1. AgAlTe2 (P-421m): DFT (r2SCAN) volumetric mass density 6.216 g cm⁻³, mean nearest-neighbor separation 2.781 Å, lattice constant a 7.161 Å, unit-cell edge length c 4.064 Å, mean bond length between the Al site and its 6 nearest neighbours 2.907 Å
2. NbZrSrKO6 (P4/nmm): DFT (r2SCAN) volumetric mass density 4.966 g cm⁻³, mean nearest-neighbor separation 2.174 Å, lattice constant a 5.773 Å, unit-cell edge length c 8.164 Å
3. 2H-SiC (P63mc), P = 15 GPa: GW (G0W0 from PBE) calculated band gap 3.1 eV; vs measured: SiC (2H, P63mc) at ambient pressure: band gap 3.2 eV
4. ZrTiO4 (P21/m): DFT-PBEsol calculated band gap 2.9 eV; vs measured: ZrTiO4 (alloy, Pbcn): band gap 3.65 eV (diffuse reflectance at room temperature)
5. VTiSiGe (Pmm2): DFT (r2SCAN) (remark: doubtful: it relaxed to a cell whose proportions differ from the given one's by over 8%) density of electronic states g(E) within roughly 0.2 eV on either side of the Fermi level 0.536 states/eV per atom
6. Ga3InO6 (Cm): HSE06@PBE calculated minimum vertical band gap 3.340 eV; vs measured: In0.5Ga1.5O3 (alloy, monoclinic beta-Ga2O3 type (dominant), C2/m): band gap 4.55 eV (film)
7. Pb2ZrTiO6 (Cm): vdW-DF2 average electron effective mass 0.56 m0
8. In2NAs (R3m): DFT-PBEsol volume per atom 21 A^3/atom
9. ordered Cd0.2Zn0.8S (R3m), uniaxial strain ∥ [0001]: +0.75%: DFT-PBEsol lattice constant a 3.834 Å, unit-cell edge length c 47.95 Å, volumetric mass density 4.360 g cm⁻³, mean nearest-neighbor separation 2.342 Å, minimum first-shell distance around Cd 2.471 Å, largest Cd–ligand distance in the first coordination shell 2.515 Å
10. ordered Sn0.5Si0.5O2 (P2): DFT-PBEsol (remark: without LO-TO splitting) highest Γ-point phonon frequency 1045 cm⁻¹
11. HfSrO3 (P4/mbm), -4.5% biaxial strain parallel to (110): DFT-PBEsol (remark: without LO-TO splitting) highest Γ-point phonon frequency 862 cm⁻¹
12. Li4GeSiS6 (Cm): DFT-PBE volume per atom 20 A^3/atom
13. monoclinic InSe (C2/m): LDA (VWN) (remark: doubtful) average electron effective mass 0.20 m0; vs measured: InSe (phase not stated): electron mass 0.143 m_e
14. CoPtNi2 (P2/m): EAM (force field) min. optical phonon freq. at Γ (imag. as negative) 98.46 cm⁻¹
15. WMoN2 (P-3m1), -0.5% biaxial strain in the (0001) plane: PW91 calculated band gap 0.0 eV
16. MoNbS4 (P-6m2): PET-OMat-S (machine-learned potential) (remark: doubtful: it includes the strain energy of another functional's geometry) ΔHf -0.9 eV per atom